DFT results

compound, symmetry, system, method, remark, cell volume per atom [Å3/atom], expt.
rhombohedral barium bismuthate, -, -, CHGNet 0.3.0 (machine-learned potential), -, 17.2, volume = 16.58 Å³/atom (diffraction)
CdCuZn2O4, P2/m, -, r²SCAN, -, 10.7, -
copper aluminate spinel, -, "ε_[001] = -1%, uniaxial", PBEsol, -, 9.4, unstrained CuAl2O4 (Fd-3m): volume = 9.40 Å³/atom (diffraction)
BaYAg4, F-43m, -, r²SCAN, -, 23.6, -
triclinic Zn3SnHg2S6, P1, -, HSE06, -, 23.7, -
tetragonal ordered Ca3Sn0.5Si0.5O, P4/mmm, -, PBEsol, -, 21.1, -
γ-TiAl, P4/mmm, +0.75% uniaxial strain along [110], PBEsol, -, 15.8, -
orthorhombic chrome carbide, -, -, MACE-MPA-0 (machine-learned potential), -, 8.6, volume = 8.98 Å³/atom (diffraction)
Hf3In, P63/mmc, -, LAK, -, 22.7, -
θ-Al2Cu, I4/mcm, +2.4% biaxial strain in the (100) plane, HSE06, -, 15.1, unstrained Al2Cu (I4/mcm): volume = 14.96 Å³/atom (diffraction)
fcc iron, Fm-3m, "ε_[110] = -1.5%, uniaxial", AM05, -, 11.4, unstrained Fe (Fm-3m): volume = 11.89 Å³/atom (diffraction)
orthorhombic Ga7P3AsSb3, Imm2, -, PBEsol, -, 19.6, -
rock-salt tin monosulfide, -, -, LDA, -, 23.0, volume = 24.39 Å³/atom (diffraction)
rhombohedral ordered PbS0.5Te0.5, R3m, "R3m chemical order, 38% hetero-pairs", r²SCAN, -, 30.5, -
orthorhombic ordered Mg0.25Zn0.75S0.25Te0.75, Amm2, "ε_[100] = +1%, uniaxial", HSE06, -, 27.8, -
rhombohedral CsDyO2, R-3m, -, SevenNet-0 (machine-learned potential), -, 18.8, -
tetragonal ordered LaSb2O4Br0.5Cl0.5, I4/mmm, -, MACE-MPA-0 (machine-learned potential), -, 17.3, -
tetragonal ordered Hf0.2Zr0.8N, I4/mmm, +2.4% biaxial strain parallel to (001), PBEsol, -, 12.2, -
monoclinic HfW2N3, P2_1/m, -, LDA, -, 10.2, -
tetragonal Nb4CrFe3, P4/mmm, -, PET-OMat-S (machine-learned potential), -, 14.6, -
monoclinic Pb2CdS2Se, C2, -, PBEsol, -, 24.5, -
monoclinic ordered TiPtS1.5Se2.5, Pm, -, r²SCAN+rVV10, -, 21.1, -
triclinic C6H12N2PdS4, P-1, -3% biaxial strain parallel to (100), PET-OMat-S+D3(BJ) (machine-learned potential), doubtful: it relaxed to a cell whose proportions differ from the given one's by over 8%, 10.8, -
Ti3Si5Ge, C2, -2.25% uniaxial strain along [100], HSE06, -, 13.9, -